DFT results

| compound | symmetry | functional | remark | computed electronic band gap [eV] | observed |
|---|---|---|---|---|---|
| SrAu3Ga | P63/mmc | r²SCAN | - | 0.00 | - |
| Y₄SnAsSe₂ | P2/m, No. 10 | r2SCAN+rVV10 | - | 0.00 | - |
| Rb₂CaUS₄ | P2/m, No. 10 | r2SCAN+rVV10 | - | 0.54 | - |
| Al₂SiSe | I-42d, No. 122 | GW (G0W0@r2SCAN) | - | 2.05 | - |
| MgSO4 | Pnma | HSE | - | 7.84 | - |
| Co₄B₆O₁₃ | I-43m, No. 217 | HSE | - | 4.77 | - |
| EuHf₂N₃ | P-3m1, No. 164 | HSE | - | 0.00 | - |
| KCr₃Se₃ | P6₃/m, No. 176 | r²SCAN | - | 0.88 | - |
| CaScOsO₆ | P-31c, No. 163 | HSE | - | 0.92 | - |
| Ho₂Te₄O₁₁ | C2/c, No. 15 | HSE | 4f levels left out | 4.63 | - |
| CaCd₄F₁₀ | I4/mmm, No. 139 | HSE | - | 5.49 | - |
| NaNb2O4(PO4) | P212121 | HSE | - | 3.96 | - |
| ZnMnTe2 | R3m | HSE | - | 2.32 | ZnMnTe2 (alloy, F-43m): optical gap = 2.0 eV (UV-vis-NIR absorption edge) |
| B20 RuGe | - | GW (G0W0@HSE06) | - | 0.45 | band gap = 0.15 eV (B20 cubic, ceramic, electrical resistivity) |
| Ag3MgCl8 | C2/m | HSE | - | 0.71 | - |
| Ca₃Ga₂P₄ | Pnnm, No. 58 | HSE | - | 1.34 | - |
| Fr₅IrO₆ | C2/m, No. 12 | HSE | - | 0.84 | - |
| C₁₄H₁₂AgN₃O₅ | P-1, No. 2 | r2SCAN+rVV10 | - | 2.43 | - |
| La2YAg | P4mm | r²SCAN | - | 0.00 | - |
| struvite-type TlMgPO₄·6H₂O | - | HSE | - | 6.11 | - |
| Sr4Ti3O10 | I4/mmm | HSE | - | 3.36 | Sr4Ti3O10 (I4/mmm): band gap = 3.39 eV (film, 49.3 nm, in the basal plane, ellipsometry and reflectivity) |
| K₂Zn₂TeO₆ | C2/m, No. 12 | HSE | - | 4.03 | - |
| NpF₄ (neptunium tetrafluoride) | C2/c, No. 15 | HSE | - | 3.88 | - |
| Sc₁₁Ru₄ | Fm-3m, No. 225 | r²SCAN | - | 0.00 | - |
| BaYbCo₄O₇ | Cc, No. 9 | HSE | - | 1.93 | - |
| NaSrAs | Pnma, No. 62 | HSE | - | 1.70 | - |
| Ag₂TiTeO₆ | R3, No. 146 | HSE | - | 2.45 | - |
| Cs₂BeGeO₄ | Fddd, No. 70 | HSE | - | 5.57 | - |
| CuInF₆ | R-3, No. 148 | HSE | - | 4.02 | - |
| SrSn₂Se₃ | P-3m1, No. 164 | r2SCAN+rVV10 | - | 0.57 | - |
| Ca₅Mg₄ | C2/m, No. 12 | r²SCAN | - | 0.00 | - |
| TiPd₆Tl | P4/mmm, No. 123 | r²SCAN | - | 0.00 | - |